First-principles data

pyrite-type MnS$_{2}$ by r2SCAN (remark: without LO-TO splitting) => top optical phonon 478 cm-1; vs measured: highest zone-centre phonon 480 cm⁻¹ (pyrite, powder, Raman scattering in diamond anvil cell)
strontium palladium chloride (SrPdCl$_{6}$) [R-3m] by r2SCAN+rVV10 (remark: has imaginary modes; without LO-TO splitting) => top optical phonon 331 cm-1
CaLaON [P4/mmm] by r2SCAN (remark: without LO-TO splitting) => top optical phonon 354 cm-1
strontium calcium manganese selenide (SrCaMnSe$_{3}$) [Cmcm] by r2SCAN+rVV10 (remark: without LO-TO splitting) => top optical phonon 257 cm-1
intermetallic SrAu$_{2}$Al$_{2}$ [P4/nmm] by r2SCAN (remark: without LO-TO splitting) => top optical phonon 281 cm-1
hexagonal InN by r2SCAN (remark: without LO-TO splitting) => top optical phonon 573 cm-1; vs measured: InN (F-43m): highest zone-centre phonon 457 cm⁻¹ (film, Raman scattering)
Tm(OH)$_{2}$Cl [P2$_{1}$/m] by r2SCAN+rVV10 (remark: without LO-TO splitting) => top optical phonon 3690 cm-1
calcium tin vanadium oxide (CaSnV$_{2}$O$_{8}$) [C2/m] by r2SCAN (remark: without LO-TO splitting) => top optical phonon 982 cm-1
CsIO4 [Pnma] by r2SCAN (remark: without LO-TO splitting) => top optical phonon 877 cm-1
La3ScO6 [Cmc21] by r2SCAN (remark: without LO-TO splitting) => top optical phonon 639 cm-1
ZnSeO$_{4}$ [Cmcm] by r2SCAN (remark: without LO-TO splitting) => top optical phonon 926 cm-1
Gd3NbO7 [Cmcm] by r2SCAN (remark: has imaginary modes; without LO-TO splitting) => top optical phonon 878 cm-1